At the PW91 level, Nb substituting for Ti (site 2 of 2) in ZrTi3Si8 [Cm] (1 in 6) (remark: doubtful: it includes the strain energy of another functional's geometry) shows a substitution energy E_sub of 0.44 eV.
At the DFT (PBEsol) level, Fe substituting for Ti in Ba2SnTiO6 [Fm-3m] (1 in 4) shows a substitution energy E_sub of 6.94 eV.
At the DFT (PBE) level, Ge2SiC [P3m1, trigonal] shows an electronic density of states near the Fermi level (within about 0.2 eV) of 0.201 states/eV per atom.
According to DFT (PBEsol), a t-tellurium(0001) slab (slab thickness = 9.9 Å) (remark: doubtful: it includes the strain energy of another functional's geometry) has an E_surf of 0.40 J m⁻².
At the rev-vdW-DF2 level, a neutral I vacancy in FeI2 [P-3m1] (24-atom cell, I-rich) shows a defect formation energy of 1.26 eV.
At the DFT (PBEsol) level, a B-on-C substitution (B_C) (next to 3 Hf and 3 Ta) in Ta2HfC3 [P-3m1, trigonal] (substitution level 1/12) shows a lattice constant a of 3.184 Å, a c of 7.805 Å, an average distance from the dopant site to its 6 nearest neighbors of 2.279 Å and a per-atom volume change ΔV/V_0 of 0.763 %.
According to DFT (PBEsol), an ordered Cd0.5Zn0.5S(11-20) slab [R3m, rhombohedral] (slab thickness = 7.9 Å) has a CBM depth below vacuum of 4.06 eV.
According to rSCAN, a sheet of WMoSe4 [C2/m] (2 layers) has a CBM depth below vacuum of 3.94 eV.
At the MACE-MPA-0 (machine-learned potential) level, SnGe2Si9 [P31m, trigonal] shows a Voigt–Reuss–Hill shear modulus of 46.38 GPa, an aggregate Young's modulus Y (VRH) of 117.1 GPa, an ω_max(Γ) of the simulation cell of 401.4 cm^-1, a ΔH_mix relative to SnSi3 (P3m1) and GeSi3 (P3m1) of -7.775 meV atom⁻¹, a Voigt-Reuss-Hill Poisson ratio ν_VRH of 0.262 and an empirical Vickers hardness estimate of 7.003 GPa.
At the HSE06@PBE level, the (11-20) surface of K2PtC2 [P-3m1] (5.1 Å film) shows a theoretical band gap E_g of 1.42 eV.
According to DFT (PBE), a CrB-type calcium monosilicide(001) slab (slab thickness = 7.8 Å) has an E_vac − E_F of 3.44 eV.
At the LAK level, a neutral W vacancy in WMoSe2Te2 [P3m1] (24-atom cell, from the pure elements) (remark: doubtful: it includes the strain energy of another functional's geometry) shows a defect formation energy of 2.96 eV.
At the DFT-LDA level, neutral interstitial Ga (Ga_i) in nickel thiogallate [C2/m, monoclinic] (28-atom supercell) (remark: doubtful: the moment doesn't fit the electron count, so bands are partly filled on this k-mesh) shows a total magnetization of the cell of 1.565 μ_B and a maximum local spin moment of 0.739 μ_B.
According to DFT-LDA, a MnBa2O3(001) slab [C2/c, monoclinic] (slab thickness = 19.0 Å) (remark: not the ground state) has a maximum local spin moment of 4.213 μ_B.
According to PBE+D3(BJ), an Au-on-Cu substitution (Au_Cu) in SnCuO2 [P4mm, tetragonal] (substitution level 1/8) (remark: doubtful) has an electronic density of states near the Fermi level (within about 0.4 eV) of 0.380 states/eV per atom.
According to DFT (PBE), a neutral interstitial H atom (H_i) in cuprite red copper oxide (24-atom supercell) (remark: doubtful) has a total magnetization of the cell of 0.969 μ_B.
At the DFT-LDA level, a Lu-on-Sc substitution (Lu_Sc) in Co2NbScSb2 [R3m, rhombohedral] (substitution level 1/4) shows a substitution energy E_sub of 0.40 eV.
According to DFT-LDA, an AlGa2As3(11-20) slab [P3m1, trigonal] (slab thickness = 10.2 Å) (remark: doubtful: it includes the strain energy of another functional's geometry) has an E_surf of 0.85 J m⁻².
At the DFT (PBEsol) level, a rock-salt burnt lime(001) slab (slab thickness = 11.9 Å) shows a CBM depth below vacuum of 1.06 eV. In experiments on CaO (Fm-3m), the electron affinity is 1 eV.
According to r²SCAN+D3(BJ)-ATM, a 2D sheet of ZrHf2Se6 [C2/m, monoclinic] (N = 2 layers) has a VBM depth below vacuum of 5.79 eV.
According to PBE+D3, the (11-20) surface of BeSiP2 [R3m] (10.8 Å film) has a theoretical minimum direct band gap of 0.896 eV.
At the DFT (PBE) level, a 2D sheet of ordered AlTe0.5Se0.5 shows a theoretical largest energy gap near the Fermi level of 1.704 eV and a theoretical HOMO-LUMO gap of 1.704 eV.
At the r2SCAN meta-GGA level, a neutral N-site vacancy (V_N) (site 2 of 2) in boron nitride [P-6m2, hexagonal] (36-atom supercell) shows a theoretical largest energy gap near the Fermi level of 2.958 eV and a theoretical HOMO-LUMO gap of 0.590 eV. Experimentally, undoped BN (P-6m2) has an optical gap of 6.04 eV (deep-UV cryogenic micro-photoluminescence of the exciton).
According to PET-OMat-S+D3(BJ) (machine-learned potential), Sb4Se3Te2S [Pm, monoclinic] has a Voigt–Reuss–Hill shear modulus of 18.17 GPa, an aggregate Young's modulus Y (VRH) of 46.51 GPa, an ω_max(Γ) of the simulation cell of 221.8 cm^-1, a ΔH_mix relative to Sb4Se3Te3 (P2/m) and Sb4Se3S3 (P2/m) of 18.22 meV atom⁻¹ and a Voigt-Reuss-Hill Poisson ratio ν_VRH of 0.280.